{"formula": "Ga2O3", "sg": "R3m", "case": "on the lattice of Al2O3", "xc": "LDA", "calculated E_g [eV]": 3.1, "lab value": "unstrained Ga2O3 (β, monoclinic): band gap 4.8 eV (approximate)"}
{"formula": "rhombohedral ordered Cd0.8Zn0.2S0.2Te0.8", "sg": "R3m", "case": "(11-20) in-plane biaxial strain of -1.5%", "xc": "r2SCAN0", "calculated E_g [eV]": 2.1}
{"formula": "delafossite silver aluminum oxide", "sg": "R-3m", "case": "(10-10) in-plane biaxial strain of +1.5%", "xc": "HSE06", "calculated E_g [eV]": 2.6, "lab value": "unstrained AgAlO2 (R-3m): optical gap 3.6 eV (powder, diffuse reflectance)"}
{"formula": "monoclinic KNa2POS3", "sg": "Cm", "xc": "HSE06", "calculated E_g [eV]": 4.3}
{"formula": "rhombohedral Li4BaP2", "sg": "R-3m", "case": "in the Li4BaAs2 lattice", "xc": "PBEsol", "calculated E_g [eV]": 0.7}
{"formula": "orthorhombic Al4GeHfO10", "sg": "Amm2", "case": "at p = 10 GPa", "xc": "PBEsol0+SOC", "calculated E_g [eV]": 7.0}
{"formula": "Pd2InAl", "sg": "Fm-3m", "xc": "r2SCAN", "calculated E_g [eV]": 0.0}
{"formula": "orthorhombic hafnium digermanide (HfGe2)", "sg": "Cmcm", "case": "biaxially strained by +1.5% in the (001) plane, cell otherwise fixed", "xc": "r2SCAN", "calculated E_g [eV]": 0.0, "lab value": "unstrained HfGe2 (Cmcm): band gap 0 eV (a metal, no gap)"}
{"formula": "AgCrO2", "sg": "Cmcm", "xc": "HSE06", "calculated E_g [eV]": 3.1, "lab value": "AgCrO2 (R-3m): band gap 1.68 eV"}
{"formula": "orthorhombic antimony sulfide", "case": "uniaxially strained by +2% along [001]", "xc": "HSE06+D3", "calculated E_g [eV]": 1.9, "lab value": "unstrained Sb2S3 (antimonite, Pnma): band gap 1.7 eV"}
{"formula": "tetragonal CaLaRu2Sn2", "sg": "P4mm", "case": "biaxially strained by +4.5% in the (001) plane, cell otherwise fixed", "xc": "r2SCAN", "calculated E_g [eV]": 0.0}
{"formula": "triclinic ordered InAl0.5Ga0.5BN3", "sg": "P1", "xc": "HSE06", "calculated E_g [eV]": 2.8}
{"formula": "triclinic ordered Zr0.5Ti0.5S2", "sg": "P-1", "xc": "mBJ", "calculated E_g [eV]": 0.9}
{"formula": "Pb3CdTe2S2", "sg": "Pmmm", "xc": "HSE06", "calculated E_g [eV]": 0.5}
{"formula": "Al4N3P", "sg": "Cm", "xc": "HSE06", "calculated E_g [eV]": 0.9}
{"formula": "triclinic KGaGeSeS3", "sg": "P1", "xc": "r2SCAN", "calculated E_g [eV]": 2.8}
{"formula": "Ag3AlGa2O6", "sg": "C2/m", "xc": "MS1", "calculated E_g [eV]": 1.1}
{"formula": "Ba3Al2Zn", "sg": "P4/mmm", "xc": "HSE06", "calculated E_g [eV]": 0.0}
{"formula": "orthorhombic potassium aurate (KAuO2)", "sg": "Cmcm", "case": "(001) in-plane biaxial strain of +1.5%", "xc": "HSE06", "calculated E_g [eV]": 3.2}
{"formula": "Ge2TiF8", "sg": "C2/m", "xc": "DSH", "calculated E_g [eV]": 5.7}
{"formula": "MgZnS2", "sg": "P-4m2", "xc": "HSE06", "calculated E_g [eV]": 3.7}
{"formula": "orthorhombic TiPTe", "sg": "Immm", "case": "in the TiPSe lattice", "xc": "HSE06", "calculated E_g [eV]": 0.0}
{"formula": "germanium-III", "case": "biaxially strained by +3% in the (001) plane, cell otherwise fixed", "xc": "HSE06", "calculated E_g [eV]": 0.6}
{"formula": "tetragonal TiCrN", "sg": "P4/nmm", "xc": "WC", "calculated E_g [eV]": 0.0}
{"formula": "triclinic ordered BaSrTiTe3.5Se0.5", "sg": "P1", "case": "at p = 4 GPa", "xc": "vdW-DF2", "calculated E_g [eV]": 0.7}
{"formula": "trigonal InAl5N6", "sg": "P31m", "xc": "r2SCAN", "calculated E_g [eV]": 3.6}
{"formula": "TlSe-type In0.5Ga0.5Te", "case": "(110) in-plane biaxial strain of +1%", "xc": "HSE06", "calculated E_g [eV]": 0.3}
{"formula": "dolomite-type CdMgC2O6", "sg": "R-3", "xc": "HSE06", "calculated E_g [eV]": 5.6}
{"formula": "LaAg2Sn2", "sg": "I4/mmm", "xc": "SOGGA11", "calculated E_g [eV]": 0.0}
{"formula": "tetragonal SrSnSe2", "sg": "P4/mmm", "xc": "HSE06", "calculated E_g [eV]": 0.4}
{"formula": "rhombohedral magnesium metagermanate (MgGeO3)", "sg": "R32", "xc": "HSE06", "calculated E_g [eV]": 4.9, "lab value": "MgGeO3 (Pbca): optical gap 5.68 eV (polycrystal, 295 K, diffuse reflectance)"}
{"formula": "ScYPt2", "sg": "P4/mmm", "xc": "LDA+SOC", "calculated E_g [eV]": 0.0}